First-principles data

GGA-PBEsol run on CoPt4Ni8 [No. 12] finished: ρ_calc = 13.99 g/cm³, average nearest-neighbor distance = 2.530 angstrom, a-axis lattice constant = 8.141 angstrom, lattice constant b = 3.627 angstrom, lattice constant c = 10.56 angstrom, conventional unit-cell parameter β = 94.67 °
PBEsol+SOC run on Mn3Sn [No. 194], at a pressure of 6 GPa finished: density of states within about 0.2 eV of the Fermi energy = 1.178 states/eV per atom, maximum site-projected spin moment = 1.594 μB, maximum absolute site-resolved orbital moment m_orb = 0.018 μB; vs measured: Mn3Sn (P63/mmc) at ambient pressure: ordered moment 3 μB (for Mn, by neutron diffraction)
GGA-PBEsol run on ordered LaAs2O4Br0.5Cl0.5 [No. 139] finished: V/N = 15 Å3/atom
PET-MAD-S 1.6 (machine-learned potential) run on zirconium monotelluride [No. 187], under uniaxial strain of -1.5% in the [1-100] direction finished: energy relative to the unstrained structure = 1.566 meV atom⁻¹, axial stress under uniaxial loading (tensile positive) = -1.446 GPa
vdW-DF run on Ni5Cu4In2Sb [No. 156] finished: density of states within about 0.4 eV of the Fermi energy = 0.666 states/eV per atom
r²SCAN+rVV10 run on ordered W0.5Mo0.5Se0.75Te1.25 [No. 8], at a pressure of 2 GPa (remark: doubtful) finished: effective mass of electrons = 0.49 m0
GGA-PBEsol run on Co3Ni5 [No. 119], lattice fixed to that of Rh3Ni5 finished: average nearest-neighbor distance = 2.526 angstrom, mean distance between the cobalt site and the 12 closest atoms = 2.544 angstrom
PBE0 run on SrCa2As2 [No. 164] finished: V/N = 31 Å3/atom
LDA run on Li7NbO6 [No. 146], +2% (11-20) biaxial strain finished: V/N = 9 Å3/atom
GGA-PBEsol run on Y2Ga4ScAlN8 [Amm2], -3% uniaxial strain along [001], other dimensions held finished: photon energy at which the absorption coefficient reaches 10 μm⁻¹ = 3.192 eV, reflectance R at λ = 589 nm = 23.86 %, refractive index at a wavelength of 589 nm = 2.909, imaginary refractive index (589 nm) = 0.049, refractive index at a wavelength of 193 nm = 2.111, imaginary refractive index (193 nm) = 1.968
AM05 run on TiSi2O6 [C2] finished: calculated E_gap = 4.3 eV
PET-OMat-S (machine-learned potential) run on Co3Ag6Sn2Bi [No. 156] finished: formation energy from the elements = 0.2 eV per atom